Simulation summary

Task: estimate the DFT-PBE result for Co1 Ni2 Pt1 Si4 (P21/m) ((001)-plane biaxial strain: +0.8%).
Answer: lattice parameter a 5.283 Å, length of lattice vector b 3.408 Å, c-axis lattice parameter 11.58 Å, crystal density 7.707 g cm⁻³, mean distance to the closest neighbouring atom 2.320 Å and smallest first-neighbour distance of cobalt 2.305 Å

Task: estimate the DFT-PBE result for orthorhombic PtSi (Pnma) (+3% biaxial strain in the (100) plane, other dimensions held).
Answer: density of electronic states g(E) within roughly 0.2 eV on either side of the Fermi level 0.248 states/eV per atom

Task: estimate the DFT-PBE result for ZrO2 (P42/nmc) (+1.5% shear strain between [001] and [100]).
Answer: calculated band gap Eg 4.0 eV
As measured, unstrained ZrO2 (tetragonal, P42/nmc) has a band gap of 5.8 eV.

Task: estimate the SevenNet-l3i5 (machine-learned potential) result for Ge2 La1 O8 Ta1 (I-4m2).
Answer: enthalpy of formation -2.3 eV atom⁻¹

Q: What does DFT-PBEsol give for Bi1 Sb1 Se4 Tl2 (C2/m) (+2% (010) biaxial strain, out-of-plane dimension fixed)?
A: The strain energy is 6.546 meV/atom and the mean in-plane stress (negative in compression) is 1.811 GPa.

Q: What does rVV10 give for BN (Fmm2)?
A: The calculated band gap Eg is 3.4 eV.
Measurements on BN (hexagonal layered, P63/mmc) find a band gap of 6.08 eV (two-photon excitation spectroscopy).

Q: What does MACE-MPA-0 (machine-learned potential) give for N4 Nb1 Ti2 V1 (R3m) ((10-10)-plane biaxial strain: -3%)?
A: The strain energy is 22.45 meV/atom and the mean in-plane stress (negative in compression) is -13.02 GPa.

Q: What does PBE+U give for SrVMn2O7 (Pmmn)?
A: The enthalpy of formation is -2.1 eV atom⁻¹.

Q: What does DFT-r2SCAN give for O8 Ti1 Zr3 (Amm2) (pressurized to 12 GPa)?
A: The calculated smallest direct gap is 3.333 eV.

Task: estimate the DFT-PBE result for SrRuO3 (I4/mcm) (-1% biaxial strain in the (001) plane).
Answer: density of electronic states g(E) within roughly 0.2 eV on either side of the Fermi level 0.427 states/eV per atom, spin polarisation in the vicinity of the Fermi level -33.33 %, maximum spin magnetic moment on a single atom 1.324 μ_B, strain energy 2.230 meV/atom and mean in-plane stress (negative in compression) -2.892 GPa
Measurements on SrRuO3 (Pnma) find an ordered moment of 1.4 μB (for Ru, at a low temperature, by neutron diffraction, on a powder).

Q: What does DFT-PBEsol give for S8 Ta1 V1 (P422)?
A: The density of electronic states g(E) within roughly 0.2 eV on either side of the Fermi level is 0.323 states/eV per atom.

Task: estimate the DFT-PBE result for O13 Pb4 Sb2 Sn2 (Imm2).
Answer: enthalpy of formation -1.5 eV atom⁻¹